compound, space group, case, theory, calculated band gap [eV], measured
Pb1 Sn1 Te2, -, "film, in (110) orientation,, about 10 Å thick ({100} on the underlying cubic axes)", HSE06@PBE, 0.49, -
orthorhombic ordered Zr0.5Ti0.5Si, "Pmc2_1, #26", "(010) surface plane, 5.1 Å film", DFT (PBEsol), 0.00, -
Hf1 Zn1 Zr1, -, "film, in (110) orientation,, about 9 Å thick", RPBE, 0.00, -
orthorhombic As4 Sr3, "Fdd2, #43", -, HSE06@PBE, 1.09, -
orthorhombic Hg2 O4 Si1, "Fddd, #70", "two-dimensional crystal, 2 layers", LAK, 3.09, -
ZrP2, Pnma, -, DFT-LDA, 0.00, -
orthorhombic Cl1 Cs1 O3, "Pmn2_1, #31", -, HSE06@PBE, 6.97, -
Ta3CN2, Amm2, "(010) surface, 13.8 Å film", PW91, 0.00, -
monoclinic Pt1 S4 Sn1, "P2/m, #10", "two-dimensional crystal, 2 layers", LDA (VWN), 1.14, -
BiSbSeTe2, P2/m, -, r²SCAN+D3(BJ), 0.32, -
Cu, -, "film, in (0001) orientation,, about 10 Å thick, with Au for the outermost Cu", r2SCAN meta-GGA, 0.00, -
WSeTe, P-3m1, "sheet, 3 layers", rev-vdW-DF2, 0.72, -
rhombohedral ordered Cd0.5Zn0.5Se, "R3m, #160", -, HSE06 hybrid DFT, 2.02, "Cd0.5Zn0.5Se (alloy, F-43m): band gap 2.1 eV (experimental value quoted from Adachi's 2009 compilation)"
rhombohedral Cd1 Mg2 O6 Zn3, "R3, #146", -, HSE06 hybrid DFT, 2.92, -
tetragonal Mg1 O4 W1, "I4_1/amd, #141", "(110) surface plane, 9.5 Å film", PBE0@PBE, 6.36, "Mg1 O4 W1 (P2/c): optical gap 4.17 eV (at an unstated temperature, by ultraviolet–visible spectroscopy, on a sample made by solid-state reaction)"
FePtNi2, Pmmm, "(110) surface, 4.2 Å film", DFT-LDA, 0.00, -